Simulation summary

[DFT-PBEsol] Cu2K4PSb [Amm2, No. 38] (remark: doubtful): ε∞ (isotropic average) = 6.682, isotropically averaged refractive index n(λ → ∞) = 2.585
[DFT-PBEsol] ZrAgGe2 [P4/nmm]: average DOS within approximately ±0.2 eV of the Fermi level = 0.418 states/eV per atom, G_VRH = 68.60 GPa, Hill Young's modulus EH = 173.3 GPa, C11 = 200.3 GPa, C12 = 103.4 GPa, C13 = 80.88 GPa
[DFT (r2SCAN)] PbHfO3 [Amm2]: electron effective mass = 0.34 m0
[SCAN] As2O3 [P63mc, No. 186], at 12 GPa: mean atomic volume = 10.5 Å3/atom; vs experiment: As2O3 (P21/c) at ambient pressure: volume = 15.74 Å³/atom (diffraction)